Calculated properties

With PET-OMAD-S (machine-learned potential), we obtain for Nb₂AsP (Imm2) (remark: without LO-TO splitting) a maximum zone-center phonon frequency (no LO-TO splitting) of 361 1/cm.

Calculations on MnFeNi₂ (I4̄m2) with MEAM (force field) (remark: not the ground state; without LO-TO splitting) yield a maximum zone-center phonon frequency (no LO-TO splitting) of 267 1/cm.

With PET-OMAD-S (machine-learned potential), we obtain for Cd₄ZnS₂Se₃ (Imm2) (remark: without LO-TO splitting) a maximum zone-center phonon frequency (no LO-TO splitting) of 301 1/cm.

With LDA, we obtain for WMo₂C₃ (P6̄m2) (remark: without LO-TO splitting) a maximum zone-center phonon frequency (no LO-TO splitting) of 735 1/cm.

Calculations on SnGeSi₄ (Imm2) with PBEsol (remark: without LO-TO splitting) yield a maximum zone-center phonon frequency (no LO-TO splitting) of 489 1/cm.

With SevenNet-0 (machine-learned potential), we obtain for BaPbS2 (R-3m) (remark: without LO-TO splitting) a maximum zone-center phonon frequency (no LO-TO splitting) of 230 1/cm.

Calculations on WAlN₂ (P3m1) with MACE-MPA-0 (machine-learned potential) (remark: without LO-TO splitting) yield a maximum zone-center phonon frequency (no LO-TO splitting) of 654 1/cm.

Calculations on RuCu2Al6 (P-3m1) with PET-MAD-S 1.6 (machine-learned potential) (remark: without LO-TO splitting) yield a maximum zone-center phonon frequency (no LO-TO splitting) of 315 1/cm.

With EAM (force field), we obtain for MgAu2Al (P63/mmc) (remark: without LO-TO splitting) a maximum zone-center phonon frequency (no LO-TO splitting) of 295 1/cm.

Calculations on FeCoNi (Imm2) with MEAM (force field) (remark: without LO-TO splitting) yield a maximum zone-center phonon frequency (no LO-TO splitting) of 286 1/cm.

Calculations on ScInN₂ (P4/mmm) with PET-MAD-S 1.6 (machine-learned potential) (remark: without LO-TO splitting) yield a maximum zone-center phonon frequency (no LO-TO splitting) of 518 1/cm.

With PET-OMAD-S (machine-learned potential), we obtain for TiNbGeSi₃ (C2) (remark: without LO-TO splitting) a maximum zone-center phonon frequency (no LO-TO splitting) of 390 1/cm.

With PBE, we obtain for AuCuSn2 (P-3m1) (remark: without LO-TO splitting) a maximum zone-center phonon frequency (no LO-TO splitting) of 191 1/cm.

Calculations on Pb₅Se₄Te (R3̄m) with PET-OMat-S (machine-learned potential) (remark: without LO-TO splitting) yield a maximum zone-center phonon frequency (no LO-TO splitting) of 147 1/cm.

With PBE, we obtain for NiPdGe2 (Pmn21) (remark: without LO-TO splitting) a maximum zone-center phonon frequency (no LO-TO splitting) of 256 1/cm.

Calculations on TaMoC2 (P-6m2) with PET-MAD-S 1.6 (machine-learned potential) (remark: without LO-TO splitting) yield a maximum zone-center phonon frequency (no LO-TO splitting) of 676 1/cm.

With PBEsol, we obtain for CoNiB₂ (Pmn2₁) (remark: without LO-TO splitting) a maximum zone-center phonon frequency (no LO-TO splitting) of 777 1/cm.

With MACE-MPA-0 (machine-learned potential), we obtain for Mg₂CdZnO₄ (P3m1) (remark: without LO-TO splitting) a maximum zone-center phonon frequency (no LO-TO splitting) of 567 1/cm.

With SevenNet-l3i5+D3(BJ) (machine-learned potential), we obtain for Ga4AlSb5 (R3m) (remark: without LO-TO splitting) a maximum zone-center phonon frequency (no LO-TO splitting) of 302 1/cm.

With LDA, we obtain for MoSeTe (P6₃mc) (remark: without LO-TO splitting) a maximum zone-center phonon frequency (no LO-TO splitting) of 325 1/cm.

With PET-MAD-S 1.6 (machine-learned potential), we obtain for Mg₃ZnSe₄ (R3̄m) (remark: without LO-TO splitting) a maximum zone-center phonon frequency (no LO-TO splitting) of 336 1/cm.

With PET-MAD-S 1.6+D3(BJ) (machine-learned potential), we obtain for CdHg4Te5 (R3m) (remark: without LO-TO splitting) a maximum zone-center phonon frequency (no LO-TO splitting) of 151 1/cm. In the lab, Hg0.8Cd0.2Te (alloy, F-43m) shows a highest zone-centre phonon of 154.2 cm⁻¹ (film, 30 K, far-infrared reflectivity).

Calculations on ZrTiSiGe (P2₁/m) with PET-MAD-S 1.6 (machine-learned potential) (remark: without LO-TO splitting) yield a maximum zone-center phonon frequency (no LO-TO splitting) of 354 1/cm.

With PBE, we obtain for Ga₂AlAs₂Sb (P3m1) (remark: without LO-TO splitting) a maximum zone-center phonon frequency (no LO-TO splitting) of 344 1/cm.

With PBE, we obtain for Zr₂RuFeSe₂ (R3m) (remark: without LO-TO splitting) a maximum zone-center phonon frequency (no LO-TO splitting) of 254 1/cm.

Calculations on ScCu₂InO₄ (P3̄m1) with MACE-MPA-0 (machine-learned potential) (remark: without LO-TO splitting) yield a maximum zone-center phonon frequency (no LO-TO splitting) of 679 1/cm.

With PET-OMat-S (machine-learned potential), we obtain for RuNi₃ (Pmmn) (remark: without LO-TO splitting) a maximum zone-center phonon frequency (no LO-TO splitting) of 277 1/cm.

With PBEsol, we obtain for BaSrNF (R3m) (remark: without LO-TO splitting) a maximum zone-center phonon frequency (no LO-TO splitting) of 422 1/cm.

Calculations on MnRuP2 (Pmc21) with MACE-MPA-0 (machine-learned potential) (remark: without LO-TO splitting) yield a maximum zone-center phonon frequency (no LO-TO splitting) of 367 1/cm.

Calculations on PbCdSSe (P3m1) with PET-MAD-S 1.6 (machine-learned potential) (remark: without LO-TO splitting) yield a maximum zone-center phonon frequency (no LO-TO splitting) of 205 1/cm.

With PBE, we obtain for PbSi₂Ge₃ (I4̄m2) (remark: without LO-TO splitting) a maximum zone-center phonon frequency (no LO-TO splitting) of 360 1/cm.

With PET-OMat-S (machine-learned potential), we obtain for TiPtSi₂ (Pmn2₁) (remark: without LO-TO splitting) a maximum zone-center phonon frequency (no LO-TO splitting) of 361 1/cm.